Calculated properties

Ti5Al2C3 MAX phase
functional: r²SCAN
density of states within about 0.2 eV of the Fermi level: 0.315 states/eV per atom

BaCaSn2O6 [Imm2, #44]
functional: MACE-MPA-0 (machine-learned potential)
lowest optical phonon at the zone centre (negative if imaginary): -87.00 cm⁻¹

GeSb2Se4 [I-4m2, #119]
functional: r²SCAN
remark: without LO-TO splitting
top optical phonon: 137 cm-1

HfTe2 [P-3m1, #164]
functional: LDA
density of states within about 0.2 eV of the Fermi level: 0.314 states/eV per atom

PdAu6AgIn2 [P3m1, #156]
functional: GGA-PBE
density: 13.05 g/cm³
mean distance to the nearest neighbour: 2.759 Å

GaZnInO4 [R3m, #160], at 7.5 GPa
functional: GGA-PBEsol
volume: 11.2 Å³/atom

ZrS2 [Pca2_1, #29], uniaxial strain ∥ [100]: +1.5%
functional: r²SCAN
volume: 20.3 Å³/atom

TiO2-II
functional: GFN1-xTB (tight binding)
hole mass (harmonic mean over directions): 1.079 m_e
expt.: TiO2 (anatase, I41/amd): hole mass 0.8 m_e (298 K)

SiO2 [C2/c, #15]
functional: HSE06@PBE
theoretical band gap: 7.41 eV
expt.: SiO2 (amorphous): band gap 9.1 eV

ordered ZnS0.625Se0.375 [P3m1, #156]
functional: PBE+D3(BJ)
mean electron mass: 0.15 m_e

Te [Pm-3m], +1.5% biaxial strain in the (110) plane, other dimensions held
functional: GGA-PBEsol
density of states within about 0.2 eV of the Fermi level: 0.591 states/eV per atom
energy relative to the unstrained cell: 5.407 meV/atom
mean in-plane stress, positive in tension: 1.814 GPa

ZrCrCSi [R3m], at 6 GPa
functional: PW91
mean Fermi velocity: 2.187 10⁵ m/s

NbWTe4, free-standing 2D crystal, ε = +3% along the shortest lattice translation, zero transverse strain
functional: LDA
remark: doubtful
energy relative to the unstrained cell: 7.489 meV/atom

wurtzite MgTe, uniaxial strain ∥ [1-100]: +1%
functional: PET-OMAD-S (machine-learned potential)
volume: 33.4 Å³/atom
expt.: unstrained MgTe (P63mc): volume 32.42 Å³/atom (diffraction)

WTi2SnS8 [C2/m, #12], uniaxial strain ∥ [001]: +1%
functional: GFN1-xTB (tight binding)
volume: 18.7 Å³/atom

Pb2HfTiO6 [I4mm, #107]
functional: LDA
energy of formation: -2.86 eV/atom

Ag3Zn3CdSn [Pmm2, #25]
functional: GGA-PBE
volume: 19.0 Å³/atom

layered perovskite Sr2TiO4
functional: optB88-vdW
theoretical band gap: 1.95 eV
expt.: band gap 3.52 eV (powder, 295 K, diffuse reflectance)

ordered GaP0.4As0.6 [R3m, #160]
functional: GFN1-xTB (tight binding)
volume: 23.3 Å³/atom

face-centered cubic Au
functional: GGA-PBEsol
volume: 17.0 Å³/atom
expt.: volume 16.96 Å³/atom (diffraction)

Ta6CN2 [P312, #149], uniaxial strain ∥ [0001]: +1.2%
functional: GGA-PBE
theoretical band gap: 0.00 eV

KLiO [F-43m, #216]
functional: GGA-PBE
volume: 16.7 Å³/atom

PtAgIn4 [P4/mmm, #123]
functional: GGA-PBE
density of states within about 0.2 eV of the Fermi level: 0.397 states/eV per atom

beta-Si3N4
functional: HSE
theoretical smallest direct gap: 6.004 eV
expt.: Si3N4 (Fd-3m): band gap 4.85 eV (powder, soft X-ray emission and absorption)